LDA+U predicts that NiMnF4 (Cmmm) has a largest atomic spin magnetic moment of 4.524 μ_B.
DFT (PBE) gives ZnCdSSe (P3m1) a calculated E_gap of 0.80 eV. Experimentally, Cd0.5Zn0.5S0.5Se0.5 (wurtzite, P63mc) has a band gap of 2.43 eV (film, 300 K, optical transmission).
DFT (PBEsol) predicts that Hg2K (Imma) (+2.4% uniaxial strain along [100], other dimensions held) has a D(E) averaged from about 0.2 eV below to about 0.2 eV above E_F of 0.529 states/eV per atom.
MACE-MPA-0 (machine-learned potential) gives Ti2SnBaO6 (P4/mmm) a minimum optical phonon frequency ω_min at the Γ point (imaginary modes negative) of -188.9 cm⁻¹.
DFT-LDA gives ZrHf2SiO8 (Pmm2) a calculated lowest direct bandgap of 1.887 eV.
r2SCAN meta-GGA predicts that Ga6Y (Pm-3m) has an average volume per atom of 28.5 Å³ per atom. Experimentally, Ga6Y (P4/nbm) has a volume of 19.07 Å³/atom (diffraction).
DFT-LDA gives WMo3C4 (P63/mmc) (-1.2% biaxial strain in the (0001) plane) an average volume per atom of 10.0 Å³ per atom.
DFT (PBEsol) predicts that BaCaTi2O6 (Pmm2) (remark: doubtful: it includes the strain energy of another functional's geometry) has an E_form of -3.17 eV/atom.
DFT-LDA predicts that AlInCs2Cl6 (Fm-3m) has an average volume per atom of 28.1 Å³ per atom.
DFT (PBEsol) gives rock-salt SrTe (Fm-3m) (+3% biaxial strain in the (001) plane, other dimensions held) (remark: without LO-TO splitting) a highest optical phonon frequency at Γ of 123 cm⁻¹.
r2SCAN meta-GGA predicts that B2 cesium auride (at 6 GPa) has an average volume per atom of 31.0 Å³ per atom. In experiments on CsAu (Pm-3m) at ambient pressure, the volume is 38.71 Å³/atom (diffraction).
PBE0 gives Ti2SnO6 (C2) a calculated lowest direct bandgap of 6.080 eV.
DFT-LDA predicts that a sheet of TiHf2S3Se3 has a VBM depth below vacuum of 5.59 eV.
rev-vdW-DF2 predicts that Hf2W2S3Te5 (Pm) (on the lattice of W2Mo2S3Te5) has a D(E) averaged from about 0.4 eV below to about 0.4 eV above E_F of 0.671 states/eV per atom.
DFT (PBEsol) predicts that TaCoAl (Cmmm) has an a of 3.801 Å, a lattice constant b of 11.90 Å, a c of 3.695 Å, a ρ of 10.61 g/cc, a mean nearest-neighbor separation of 2.651 Å and a shortest bond length from Al to its first coordination sphere of 2.651 Å.
MACE-MPA-0+D3(BJ) (machine-learned potential) gives cristobalite-type boron phosphate (I-4) (+2.25% biaxial strain in the (001) plane) (remark: without LO-TO splitting) a highest optical phonon frequency at Γ of 1089 cm⁻¹.
DFT (PBEsol) predicts that alpha-CsPbI3 (Pm-3m) (at 2 GPa) (remark: without LO-TO splitting) has a highest optical phonon frequency at Γ of 113 cm⁻¹.
CHGNet 0.3.0 (machine-learned potential) predicts that TiSO5 (Pnma) (+2% uniaxial strain along [010]) has an energy relative to the unstrained structure of 1.754 meV atom⁻¹ and a uniaxial stress σ (positive in tension) of 2.177 GPa.
rev-vdW-DF2 gives SbB5P6 (Amm2) (on the lattice of AlB5P6) a D(E) averaged from about 0.4 eV below to about 0.4 eV above E_F of 0.278 states/eV per atom.
PBE+D3(BJ) gives W2Se3Te (Pmn21) an a of 3.333 Å, a lattice constant b of 13.16 Å, a c of 5.761 Å, a ρ of 9.625 g/cc and a mean nearest-neighbor separation of 2.568 Å.
DFT (PBE) gives Li4V2Ga (Pbam) an a of 9.877 Å, a lattice constant b of 10.10 Å and a c of 2.577 Å.
SevenNet-l3i5 (machine-learned potential) gives In2GeSiO7 (Cm) a bulk modulus of 132 GPa.
r2SCAN meta-GGA predicts that In6PAs2Sb3 (Cm) has an average volume per atom of 26.2 Å³ per atom.
r2SCANh predicts that ScInO3 (P63/mmc) (on the lattice of InAlO3) has a calculated E_gap of 4.68 eV.
GW (G0W0@PBE) predicts that Mo2S2SeTe (P3m1) has a calculated E_gap of 0.80 eV.
PBE+D3(BJ) predicts that Ga2Au2SSe3 (P3m1) has a ρ of 7.584 g/cc, a mean nearest-neighbor separation of 2.481 Å, an a of 3.612 Å and a c of 15.55 Å.
MACE-MPA-0 (machine-learned potential) gives TiNbGe2Si2 (F222) (remark: without LO-TO splitting) a highest optical phonon frequency at Γ of 347 cm⁻¹.
DFT (PBEsol) predicts that orthorhombic perovskite rubidium niobate (-4.5% biaxial strain in the (001) plane) has an energy relative to the unstrained structure of 60.78 meV atom⁻¹ and a mean in-plane normal stress in the tension-positive convention of -16.40 GPa.
r2SCAN+D3(BJ) gives Ga3N2As (Imm2) (+4.5% shear strain between [100] and [010]) a D(E) averaged from about 0.2 eV below to about 0.2 eV above E_F of 0.029 states/eV per atom.
HSE06 hybrid DFT gives BaPbTi2O6 (P4/mmm) a calculated E_gap of 3.12 eV.
PBE+D3(BJ) predicts that ordered In0.5Ga0.5Te (P-6m2) has an average volume per atom of 32.3 Å³ per atom.
PET-MAD-S 1.6 (machine-learned potential) gives ordered Ta0.5Nb0.5N (P-3m1) (P-3m1 order with 25% unlike pairs) an average volume per atom of 10.7 Å³ per atom.